How well do first-principles methods describe PbSb2O6-type SrSb2O6 (P-31m)?

Lattice constant c. Calculations give 5.401 Å with DFT-r2SCAN, 5.464 Å with DFT-PBE and 5.378 Å with DFT-PBEsol. Experiment gives 5.366 Å and 5.366 Å (294 K, diffraction).